Computed values

SmKO2 (P6_3/mmc); r2SCAN+rVV10; highest vibration at Γ, without the longitudinal shift 481 cm⁻¹; frequency of the strongest infrared line 241 cm⁻¹; share of the strongest infrared line in the strength of all 78 %; strength of the strongest infrared line 2045 km/mol per formula unit; strength per volume of all the infrared lines 38.70 km/mol per Å³
ThNpO4 (P4/mmm); r2SCAN+U; highest vibration at Γ, without the longitudinal shift 601 cm⁻¹; share of the strongest infrared line in the strength of all 66 %; strength of the strongest infrared line 3983 km/mol per formula unit; strength per volume of all the infrared lines 71.33 km/mol per Å³; frequency of the strongest infrared line 286 cm⁻¹
Ga4Ru4Sc (I4/mmm); r2SCAN; highest vibration at Γ, without the longitudinal shift 293 cm⁻¹; lowest optical vibration -58 cm⁻¹
MnCaNH (P2_1/m); r2SCAN; highest vibration at Γ, without the longitudinal shift 1201 cm⁻¹
coesite (SiO2) (C2/c); r2SCAN; highest vibration at Γ, without the longitudinal shift 1226 cm⁻¹; share of the strongest infrared line between 770 and 1250 cm⁻¹ in the strength of all 22 %; strength of the strongest infrared line between 770 and 1250 cm⁻¹ 568 km/mol per formula unit; strength per volume of all the infrared lines between 770 and 1250 cm⁻¹ 53.70 km/mol per Å³; strongest infrared line between 770 and 1250 cm⁻¹ 1069 cm⁻¹; vs measured: SiO2 (P42/mnm): highest zone-centre phonon 966.2 cm⁻¹ (Raman)
2H delafossite CuYO2; r2SCAN+U; highest vibration at Γ, without the longitudinal shift 726 cm⁻¹; share of the strongest infrared line in the strength of all 63 %; strength of the strongest infrared line 1441 km/mol per formula unit; strength per volume of all the infrared lines 37.15 km/mol per Å³; frequency of the strongest infrared line 327 cm⁻¹
AlMg2Y2LiB12 (Pmm2); r2SCAN; highest vibration at Γ, without the longitudinal shift 867 cm⁻¹
Sc5Ta2B12 (Immm); r2SCAN; highest vibration at Γ, without the longitudinal shift 812 cm⁻¹; lowest optical vibration 104 cm⁻¹; root-mean-square frequency of the vibrations 498 cm⁻¹
ThK2S3 (C2/m); r2SCAN+rVV10; highest vibration at Γ, without the longitudinal shift 302 cm⁻¹; frequency of the strongest Raman line 278 cm⁻¹; scattering efficiency of the strongest Raman line above 50 cm⁻¹ 75.6 10⁻⁹ per cm and steradian; share of the strongest Raman line in the spectrum's area 24 %; scattering efficiency of all the Raman lines above 50 cm⁻¹, longitudinal ones aside 316.1 10⁻⁹ per cm and steradian
Pb5GaY2 (P4/mmm); r2SCAN; highest vibration at Γ, without the longitudinal shift 141 cm⁻¹; lowest optical vibration 44 cm⁻¹; frequency of Y in step with its own copies 100 cm⁻¹
Cu2SrO3 (Cmmm); r2SCAN+U; highest vibration at Γ, without the longitudinal shift 600 cm⁻¹; share of the strongest infrared line in the strength of all 35 %; strength of the strongest infrared line 1137 km/mol per formula unit; strength per volume of all the infrared lines 40.80 km/mol per Å³; frequency of the strongest infrared line 503 cm⁻¹
Co2MgB2 (I4/mmm); r2SCAN; highest vibration at Γ, without the longitudinal shift 578 cm⁻¹; lowest optical vibration 243 cm⁻¹; root-mean-square frequency of the vibrations 396 cm⁻¹
Ge(SO4)2 (C2/c); r2SCAN+rVV10; highest vibration at Γ, without the longitudinal shift 1390 cm⁻¹; strongest Raman line between 120 and 400 cm⁻¹ 322 cm⁻¹; scattering efficiency of the strongest Raman line between 120 and 400 cm⁻¹ 100.5 10⁻⁹ per cm and steradian; share of the strongest Raman line between 120 and 400 cm⁻¹ in the spectrum's area 26 %; scattering efficiency of all the Raman lines between 120 and 400 cm⁻¹, longitudinal ones aside 156.8 10⁻⁹ per cm and steradian
HfSe2O6 (P-3); r2SCAN+rVV10; highest vibration at Γ, without the longitudinal shift 943 cm⁻¹; strongest Raman line between 120 and 400 cm⁻¹ 292 cm⁻¹; scattering efficiency of the strongest Raman line between 120 and 400 cm⁻¹ 232.2 10⁻⁹ per cm and steradian; share of the strongest Raman line between 120 and 400 cm⁻¹ in the spectrum's area 16 %; scattering efficiency of all the Raman lines between 120 and 400 cm⁻¹, longitudinal ones aside 443.5 10⁻⁹ per cm and steradian
KCuThS3 (Cmcm); r2SCAN+rVV10; highest vibration at Γ, without the longitudinal shift 341 cm⁻¹
Cu2CaO2 (I4_1/amd); r2SCAN+U; highest vibration at Γ, without the longitudinal shift 623 cm⁻¹; share of the strongest infrared line in the strength of all 31 %; strength of the strongest infrared line 687 km/mol per formula unit; strength per volume of all the infrared lines 33.95 km/mol per Å³